First-principles data

Calculations on the point defect Nb_Si⁰ in niobium nickel silicide (NbNi₂Si₂) (I4/mmm) (25-atom supercell, referenced to the pure elements) with HSE06 hybrid DFT (remark: doubtful: it includes the strain energy of another functional's geometry) yield a formation energy of 3.74 eV.

With HSE06 hybrid DFT, we obtain for the Al-W compound AlW₄ (I4/m) a DOS near E_F (about ±0.4 eV) of 0.356 states/eV per atom.

With DFT (PBEsol), we obtain for a neutral Ta interstitial in HfTa3C2 (P63/mmc) (48-atom cell) a DOS near E_F (about ±0.4 eV) of 0.532 states/eV per atom.

Calculations on Zn substituting for Al in TiRhCuAl (F-43m) (1 in 8) with OFR2 yield a DOS near E_F (about ±0.4 eV) of 0.692 states/eV per atom.

With r²SCAN+D3(BJ)-ATM, we obtain for Hf₂CSn (R3m) a DOS near E_F (about ±0.4 eV) of 0.311 states/eV per atom.

Calculations on a neutral C interstitial in Mg2Rh2Si (P4/mbm) (40-atom cell, from the pure elements) with DFT (PBEsol) yield a formation energy of 1.79 eV.

With DFT (PBEsol), we obtain for the point defect Nb_Hf (next to 2 S, 2 Se and 2 Te) in Hf₂S₂SeTe (Pm) (1-in-8 replacement) a calculated HOMO-LUMO gap of 0.000 eV.

With HSE06 hybrid DFT, we obtain for the (010) surface of AuNi3Sn3 (Cm) (6.0 Å film) (remark: doubtful: it includes the strain energy of another functional's geometry) a surface energy per unit area of 1.19 J/m^2.

With r²SCAN+SOC, we obtain for the (100) surface of TaP (I41md) (9.9 Å film) a calculated E_g of 0.00 eV. Experiment gives bulk TaP (I41md) a band gap of 0 eV (metallic, no gap).

Calculations on the point defect I_Te in ordered ScTe₀.₅Se₀.₅ (R3m) (x_I = 14.3%) with DFT (PBEsol) yield a DOS near E_F (about ±0.4 eV) of 0.548 states/eV per atom.

Calculations on Pt8Cu (I4/mmm) with PET-OMat-S (machine-learned potential) yield a Hill shear modulus of 57.00 GPa, an isotropic Young's modulus in the Voigt–Reuss–Hill (VRH) scheme of 157.9 GPa, a second-order elastic constant C11 of 318.7 GPa, a second-order elastic constant C12 of 165.0 GPa, a second-order elastic constant C13 of 204.1 GPa and a second-order elastic constant C33 of 273.9 GPa.

Calculations on the (100) face of Mn-Ni compound MnNi₃ (I4/mmm) (5.2 Å slab) with vdW-DF2 (remark: not the ground state) yield a DOS near E_F (about ±0.2 eV) of 1.318 states/eV per atom, a spin polarisation of the electronic states near the Fermi level of -30.73 % and a maximum local spin moment of 3.772 Bohr magnetons.

With MVS, we obtain for a freestanding sheet of GeSe (R3̄m) (4 monolayers) an IP of 4.30 eV. Experiment gives GeSe (orthorhombic (GeS-type, Pnma)) an ionisation energy of 5.47 eV (photoemission).

With HSE06 hybrid DFT, we obtain for a freestanding sheet of zinc bismuth fluoride (ZnBi₂F₁₂) (remark: doubtful: two programs disagree under PBEsol) a cell length a of 5.314 Å, a lattice parameter b of 5.591 Å and a thickness excluding van der Waals radii of 7.574 Å.

With r²SCAN+rVV10, we obtain for MnTlSbI₆ (P312) a maximum local spin moment of 4.617 Bohr magnetons.

With HISS, we obtain for a freestanding sheet of HfSSe (C2/m) (3 monolayers) a m_e* of 0.37 mₑ.

With HISS, we obtain for the (110) face of Nb-Rh-Au compound NbRhAu (I4mm) (11.9 Å slab) a DOS near E_F (about ±0.2 eV) of 0.454 states/eV per atom.

Calculations on the point defect Vac_Ta⁰ in a sheet of TaNaOCl₄ (calculated in a cell of 28 atoms) with DFT (PBEsol) yield a total spin magnetic moment of the cell of 1 Bohr magnetons and a maximum local spin moment of 0.136 Bohr magnetons.

With r2SCAN meta-GGA, we obtain for Fe2Co2Al7 (C2/m) a DOS near E_F (about ±0.4 eV) of 0.361 states/eV per atom, a spin polarisation of the electronic states near the Fermi level of -29.41 % and a maximum local spin moment of 2.050 Bohr magnetons.

Calculations on the point defect Sn_Si in magnesium ruthenium rhodium silicide (MgRuRhSi) (F4̄3m) (1-in-8 replacement) with rev-vdW-DF2 yield a DOS near E_F (about ±0.4 eV) of 0.390 states/eV per atom.

Calculations on the point defect Oᵢ⁰ in ordered HfSe₁.₅Te₀.₅ (C2/m) (calculated in a cell of 24 atoms) with r²SCAN+D3(BJ) yield a greatest distance moved by any host atom of 0.951 Å.

Calculations on the point defect Vac_Ru⁰ (next to 2 Al and 6 Ti) in Ti-Ru-Rh-Al compound Ti₂Ru₃RhAl₂ (Pmm2) (calculated in a cell of 32 atoms) with r²SCAN-L yield a DOS near E_F (about ±0.4 eV) of 0.407 states/eV per atom.

Calculations on a neutral Sn vacancy (2-fold site) in CaFeSn3 (I4mm) (25-atom cell) with r2SCAN meta-GGA yield an average outward breathing displacement of the defect's nearest neighbours of -1.338 Å and a greatest distance moved by any host atom of 1.349 Å.

Calculations on ilmenite-type ZnGeO₃(101̄1) surface (12.4 Å slab) with HSE06 hybrid DFT yield an IP of 8.17 eV.

With DFT-LDA, we obtain for C40 TaGe₂(112̄0) surface (6.6 Å slab) a work function Φ of 4.50 eV.

Calculations on the (010) surface of BaAgSbSe3 (P21/m) (10.6 Å film) with BLYP yield a calculated E_g of 0.93 eV.

Calculations on the Ta-Mn-Ir-Rh compound TaMnIrRh (I4̄m2) with HSE06 hybrid DFT yield a DOS near E_F (about ±0.4 eV) of 0.420 states/eV per atom and a maximum local spin moment of 4.169 Bohr magnetons.

With r2SCAN meta-GGA, we obtain for the point defect S_Sn⁰ (next to 4 S and 2 Se) in Sn₃TiS₆Se₂ (C2) (24-atom supercell, referenced to the pure elements) a formation energy of 2.46 eV.

Calculations on N substituting for P (site 3 of 4) in AlB3P4 (R3m) (1 in 16) with HSE06 hybrid DFT yield a substitutional energy of -2.32 eV.

With DFT (PBEsol), we obtain for the Mg-Nb-Fe compound Mg₃NbFe₈ (Cm) a DOS near E_F (about ±0.4 eV) of 0.920 states/eV per atom, a spin polarisation of the electronic states near the Fermi level of -4.41 % and a maximum local spin moment of 1.765 Bohr magnetons.

With r2SCAN meta-GGA, we obtain for a neutral F vacancy (site 5 of 6) in K2AsHF6 (P1) (30-atom cell) a calculated HOMO-LUMO gap of 1.897 eV.

With vdW-DF2, we obtain for the (010) surface of Pb6S2SeTe3 (C2/m) (13.2 Å film) (remark: doubtful: it includes the strain energy of another functional's geometry) a surface energy per unit area of 0.30 J/m^2.